Computed values

| formula | symmetry | case | theory | remark | result | experimental value |
|---|---|---|---|---|---|---|
| C₁₂H₁₄N₄O₆Zn | P1̄ | - | r2SCAN+D3(BJ) | - | V/N 9.3 A^3/atom | volume 9.92 Å³/atom (293 K, diffraction) |
| RhNiCu2Al4 | Imm2 | - | SevenNet-0 (machine-learned potential) | doubtful: it relaxed to a cell whose proportions differ from the given one's by over 8% | V/N 13.1 A^3/atom | - |
| Rh₄Fe | R3̄m | - | TASK | doubtful: the run may have ended in a false, metastable or unconverged electronic or spin state | spin polarization near the Fermi level -13.38 %; maximum site-projected spin moment 3.236 μ_B | - |
| D022 NbAl3 | I4/mmm | - | LDA | - | DOS near EF (about ±0.2 eV) 0.168 states/eV per atom; average electron speed at the Fermi level 2.942 10⁵ m/s | - |
| In4PAsSb2 | Amm2 | at 1 GPa | PBEsol | - | computed VBM–CBM gap 0.00 eV | - |
| Sr | Im-3m | +1.5% biaxial strain in the (111) plane, other dimensions held | r2SCAN | - | avg. NN distance rNN 4.167 angstrom; distance from strontium to the closest atom in its first coordination shell 4.167 angstrom; first-shell Sr bond distance (max.) 4.223 angstrom | - |
| HfZr₂S₆ | C2/m | - | MACE-MPA-0+D3(BJ) (machine-learned potential) | - | K0 48 GPa | - |
| GaB₂N₃ | P6̄m2 | lattice fixed to that of AlB₂N₃ | rVV10 | - | DOS near EF (about ±0.4 eV) 0.241 states/eV per atom | - |